{"compound": "tetragonal Fe2AlGe", "space_group": "P4/mmm, no. 123", "method": "PBEsol", "average DOS within approximately ±0.4 eV of the Fermi level [states/eV per atom]": 0.876, "largest on-site spin moment [μB]": 0.000, "electron spin polarization in an energy window around EF [%]": -3.81}
{"compound": "triclinic Mg2Pb5Se7", "space_group": "P-1, no. 2", "system": "substitutional Au impurity at the Mg site, 1 of 4 replaced", "method": "PBEsol", "computed largest energy gap near the Fermi level [eV]": 0.300, "computed HOMO-LUMO gap [eV]": 0.000}
{"compound": "MgLi3", "space_group": "Pm-3m", "system": "Hg substituting for Li, 1 in 24", "method": "LDA", "remark": "doubtful", "ΔE_sub [eV]": -1.22}
{"compound": "monoclinic Pt4Pd3Ni", "space_group": "C2/m, no. 12", "system": "neutral Ni antisite on the Pd site (next to 2 Ni, 2 Pd and 8 Pt), 32-atom cell, μi = μi(pure element)", "method": "PBEsol", "formation energy E_f [eV]": -0.03}
{"compound": "monoclinic Nb6Mo5Al", "space_group": "C2/m, no. 12", "system": "substitutional Sc impurity at the Nb site (next to 2 Al, 6 Mo and 6 Nb), 1 of 12 replaced", "method": "SOGGA", "average DOS within approximately ±0.4 eV of the Fermi level [states/eV per atom]": 0.700}
{"compound": "orthorhombic Sr4Ag (010)", "space_group": "Fdd2, no. 43", "system": "slab thickness = 11.3 Å", "method": "HSE06", "computed energy band gap [eV]": 0.00}
{"compound": "tetragonal CaZn2Sn2", "space_group": "P4/nmm, no. 129", "system": "neutral Zn antisite on the Sn site (4-fold site), 30-atom cell, μi = μi(pure element)", "method": "LDA", "remark": "doubtful: it includes the strain energy of another functional's geometry", "formation energy E_f [eV]": 0.41}
{"compound": "monoclinic AuInSTe", "space_group": "Cm, no. 8", "method": "HSE06", "computed energy band gap [eV]": 0.00}
{"compound": "rhombohedral LaFeO3", "space_group": "R-3c", "lab value": "LaFeO3 (orthorhombic perovskite, Pnma): ordered moment = 3.9 μB (for Fe)", "method": "MS-PBEl", "average DOS within approximately ±0.4 eV of the Fermi level [states/eV per atom]": 0.326, "electron spin polarization in an energy window around EF [%]": -35.24, "largest on-site spin moment [μB]": 3.907}
{"compound": "monoclinic Ga8TeSe5S2", "space_group": "Pm, no. 6", "system": "neutral Ga vacancy (site 5 of 8), 32-atom cell, μi = μi(pure element)", "method": "HSE06+D3(BJ)", "remark": "doubtful: it includes the strain energy of another functional's geometry", "formation energy E_f [eV]": 3.03}
{"compound": "monoclinic Ta3TiC3Si", "space_group": "Cm, no. 8", "method": "r2SCAN", "E_f [eV/atom]": -0.54}
{"compound": "Pb3O4", "space_group": "P42/mbc", "system": "Fe substituting for Pb (3-fold site), 1 in 12", "lab value": "undoped Pb3O4 (red lead, P42/mbc): band gap = 2.14 eV", "method": "HSE06", "remark": "doubtful", "computed largest energy gap near the Fermi level [eV]": 1.512}
{"compound": "rhombohedral Sc4Pt2AuAg", "space_group": "R-3m, no. 166", "method": "r2SCAN+SOC", "average DOS within approximately ±0.2 eV of the Fermi level [states/eV per atom]": 0.586}
{"compound": "orthorhombic silver tricyanomethanide", "space_group": "Ima2, no. 46", "system": "ultrathin sheet, 2L", "method": "HSE06+D3(BJ)", "computed energy band gap [eV]": 4.44}
{"compound": "monoclinic LaInZnSe3", "space_group": "P2_1/m, no. 11", "method": "PBEsol", "bulk modulus B0 [GPa]": 26}
{"compound": "trigonal Cd2HgZn3S6", "space_group": "P3m1, no. 156", "system": "neutral Cd vacancy (site 1 of 2), supercell size: 36 atoms", "method": "BEEF-vdW", "remark": "doubtful: the moment doesn't fit the electron count, so bands are partly filled on this k-mesh", "net magnetic moment of the simulation cell (spin only) [μB]": 1.272, "largest on-site spin moment [μB]": 0.144}